* Cs7(CN)Br6 in P1: diffusion Monte Carlo on cohesion (with LDA's fixed nodes, against r²SCAN) DMC correction to the cohesive energy 0.09 eV/atom
* NbFe2Rh3 in P4/mmm: r²SCAN density ρ 10.12 g cm⁻³, E_hull (compound itself excluded from the hull) 66 meV/atom, crystal binding energy relative to isolated atoms 5.67 eV/atom, DOS at the Fermi level 0.53 per eV per atom
* Rh4SbTe3 in Cmcm: r²SCAN formation enthalpy -0.4 eV/atom
* InPaO4 in Pbcn: DD-r²SCANH with spin-orbit coupling difference between the lowest direct and fundamental band gaps (E_dir − E_g) in DD-r2SCANH 0.04 eV
* CoMnAlO4 in Imma, orthorhombic: r²SCAN+U density ρ 4.79 g cm⁻³, E_hull (compound itself excluded from the hull) 24 meV/atom
* SnV2O4 in P21/c: r²SCAN+U+rVV10 net magnetic moment μ 0.0 μB per atom
* FeSi-type manganese monosilicide (110): r²SCAN workfunction 4.9 eV
* Sr5ZnP4 in P1, no spin: r²SCAN formation enthalpy -1.1 eV/atom
* Ni6Pd8In in Fmmm, orthorhombic: r²SCAN bulk elastic modulus 182 GPa
* Cr2Sn2S5 in Pbcm, orthorhombic: r²SCAN+rVV10 density ρ 4.32 g cm⁻³, E_hull (compound itself excluded from the hull) 21 meV/atom, crystal binding energy relative to isolated atoms 4.11 eV/atom
* Rb4AgCuTiF12 in I4_1md, tetragonal: r²SCAN+U highest magnetic moment on any atom 0.79 μB, magnetization 0.00 T, magnetic energy difference ΔE = E_other − E_FM (lowest-energy other order) -42 meV per magnetic atom
* Mn3Fe13 in Amm2: r²SCAN net magnetic moment μ 2.3 μB per atom
* Nb2Mn3Be in P63/mmc, (10-10) surface: r²SCAN workfunction 4.3 eV
* BaCu2S2 in Pnma: r²SCAN volume per atom 19 A^3/atom; vs expt.: volume = 19.51 Å³/atom (diffraction)
* Mn4Si7 in P-4c2, tetragonal, spin polarization neglected: r²SCAN calculated VBM–CBM gap 0.0 eV; vs expt.: Mn4Si7 (P-4c2): band gap = 0.6 eV (from intrinsic conduction above 500 C, compositions MnSi1.73 to MnSi1.75)
* La2MoO6 in Ccce: r²SCAN net magnetic moment μ 0.0 μB per atom